DFT results

cubic Cs3SO4H [#215], [111] axis strained by +2%, remaining dimensions unchanged | TASK | electron effective mass m*: 0.62 m0
NaHgTe [C2/m] | PBEsol | atomic volume: 32 Å³ per atom
Cr7S8 [C2/m] | PBEsol (remark: not the ground state) | atomic volume: 14 Å³ per atom
monoclinic Tl2BiO5 [#15], uniaxial [100] strain of -2.25% | r²SCAN | atomic volume: 15 Å³ per atom
triclinic C6H12Te2 [#2] | r2SCAN+D3(BJ) | directionally averaged hole effective mass (harmonic mean): 1.857 m0
C4H4Br2 [P-1], on the lattice of C4H4I2 | MS-PBEl | calculated minimum direct energy gap: 3.513 eV
tetragonal scheelite BiVO4 [I41/a] | PBEsol | E_f: -2.0 eV atom⁻¹
monoclinic InGaB4As6 [#8] | PBEsol | calculated bandgap energy: 0.2 eV
orthorhombic WMoRuCo [#25] | PBEsol | E_f: 0.1 eV atom⁻¹
orthorhombic Si5Ge4Sn [#44], uniaxial [001] strain of -2.4% | r²SCAN | atomic volume: 22 Å³ per atom
Cs2InF5 [P4/mmm], +1.5% biaxial strain in the (001) plane, other dimensions held | r²SCAN | calculated minimum direct energy gap: 5.868 eV
monoclinic C18H8N4Te2 [#12] | r2SCAN+D3(BJ) | atomic volume: 11 Å³ per atom
Pb3S2Te [P63mc] | r²SCAN (remark: doubtful: the cell is unstable against strain in DFT) | C11: 34.49 GPa | C12: 39.41 GPa | C13: 28.28 GPa | C33: 37.96 GPa | C44: 4.15 GPa
Co5Pd4Ni [P3m1] | PBEsol | atomic volume: 12 Å³ per atom
hexagonal lead carbodiimide [#194] | HSE06 | calculated minimum direct energy gap: 2.996 eV
tetragonal ZrV2WN2 [#119] | HSE12s (remark: doubtful: it includes the strain energy of another functional's geometry) | energy relative to the P4mm ordering: -99.17 meV per atom
tetragonal CsBaBi [#129], at 3 gigapascals | HSE06 | c-axis length: 8.779 Å | volumetric mass density: 5.707 g/cc | average nearest-neighbor distance ⟨dNN⟩: 3.491 Å | avg. NN distance at the Ba site (4 neighbors): 3.433 Å
orthorhombic Zr3Bi2Ga [#63] | PBEsol | atomic volume: 23 Å³ per atom
orthorhombic Ba2Bi2O5 [#46], under biaxial strain of -4.5% in the (001) plane | HSE06 | a-axis length: 15.29 Å | b lattice parameter: 6.284 Å | c-axis length: 7.009 Å | volumetric mass density: 7.621 g/cc | average nearest-neighbor distance ⟨dNN⟩: 2.169 Å | distance from bismuth to the closest atom in its first coordination shell: 2.030 Å
triclinic Sb6SeS5 [#1] | r2SCAN+D3(BJ) | maximum first-shell Se–neighbour separation r_max: 3.099 Å
ScBN2 [P3m1] | evGW0@r2SCAN | calculated bandgap energy: 3.2 eV
MoTaSnS6 [Cm] | r2SCAN+rVV10 | calculated bandgap energy: 0.0 eV
monoclinic In5N2Sb3 [#8] | optPBE-vdW | electronic DOS in a window of about ±0.2 eV centered on the Fermi energy: 0.147 states/eV per atom
monoclinic RbTaI6 [#12] | HSE06+D3 | avg. NN distance at the Rb site (6 neighbors): 3.949 Å
orthorhombic Fe2Mn [#63] | MEAM (force field) | atomic volume: 12 Å³ per atom
monoclinic Ni2Ag2Cu3Al3 [#8], at 12 gigapascals | MS0 | electronic DOS in a window of about ±0.2 eV centered on the Fermi energy: 0.355 states/eV per atom
Ba3P2O2Se6 [P-3m1], on the lattice of Ba3P2O2S6 | PBEsol | electron effective mass m*: 0.27 m0
Y2Si2O7 [Fd-3m], +0.5% uniaxial strain along [110] | HSE06 | calculated minimum direct energy gap: 6.780 eV
tetragonal TaAgZn6 [#123] | PET-MAD-S 1.6 (machine-learned potential) | E_f: 0.0 eV atom⁻¹
tetragonal RhPdNi2Si2 [#99], lattice parameters set to RhPdNi2Ge2 values | BEEF-vdW | electronic DOS in a window of about ±0.2 eV centered on the Fermi energy: 0.383 states/eV per atom
Cu3Au-type Pt3Sn | revTPSS | electronic DOS in a window of about ±0.2 eV centered on the Fermi energy: 0.303 states/eV per atom | mean magnitude of the group velocity on the Fermi surface: 3.141 10⁵ m/s
orthorhombic Ag2GeS3 [#36] | revTPSS | calculated bandgap energy: 0.8 eV [measured: optical gap 2.04 eV (extrapolated as for an indirect gap, at an unstated temperature, by diffuse reflectance, on a polycrystalline sample)]